Simulation summary

HfZrSSe3 (No. 156), with +0.75% equibiaxial strain applied parallel to (0001); HSE06@PBE; theoretical widest band gap in the vicinity of the Fermi level: 1.190 eV; theoretical E_LUMO − E_HOMO: 1.190 eV
Si3GeC2 (No. 9), (010) surface plane, film 15.1 angstroms in thickness; HSEsol; CBM depth below vacuum: 4.95 eV
ferroelectric LiNbO3 (R3c); GGA-PBEsol; theoretical electronic band gap: 3.49 eV [experimental value: optical gap 3.72 eV (single crystal, nominally pure, congruent composition (Li-deficient), optical transmission edge)]
Fe3Ge (Pm-3m), (111) surface, 4.2 Å film; MACE-MPA-0 (machine-learned potential); γ_surf: 1.51 J/m2
NbWSTe3 (No. 156), point defect Sb_{Te} (site 3 of 3), 1 out of 12; rev-vdW-DF2; substitution energy E_sub: 0.64 eV
SnGeSi8C10 (No. 1); GGA-PBE; mixing enthalpy with respect to Cm SnSi4C5 and Cm GeSi4C5: 4.785 meV/atom
BiSb (bismuth antimonide) (No. 13), (001) surface plane, film 6.4 angstroms in thickness; GGA-PBEsol; average distance from each atom to its closest neighbor: 2.907 Å; vertical distance between the film's topmost and bottommost nuclei: 2.968 Å; closest atom–atom distance: 2.833 Å
WSSe (No. 160); PET-OMat-S+D3(BJ) (machine-learned potential); volume: 18.7 A^3/atom
RuO2 (P42/mnm), neutral F interstitial, 24-atom cell, O-rich; GGA-PBEsol; E_f: 1.81 eV
rutile (TiO2); MACE-MPA-0+D3(BJ) (machine-learned potential); volume: 10.5 A^3/atom [experimental value: volume 10.40 Å³/atom (diffraction)]
Sb4Se3Te3, sheet; GGA-PBEsol; ionization potential (IP): 5.01 eV
TlInAl2Br8 (thallium indium aluminum bromide) (No. 2), sheet, number of layers: 2; rev-vdW-DF2; orientationally averaged effective hole mass (harmonic average): 0.862 m_e
HfPtS4 (hafnium platinum sulfide) (No. 10); HSE06 hybrid DFT (remark: doubtful: the cell's symmetry or starting geometry may have kept it from a lower structure); theoretical electronic band gap: 1.34 eV
In2SeS (Pmn21), (100) surface, 6.1 Å film; GGA-PBE; γ_surf: 0.49 J/m2
GeS, neutral point defect S_{Ge} in a sheet, S-rich limit, 32-atom supercell; r2SCAN meta-GGA; E_f: 1.19 eV
intermetallic Co3Pt2Ni3 (No. 47); r2SCAN meta-GGA (remark: doubtful: it includes the strain energy of another functional's geometry); E_form: -0.10 eV per atom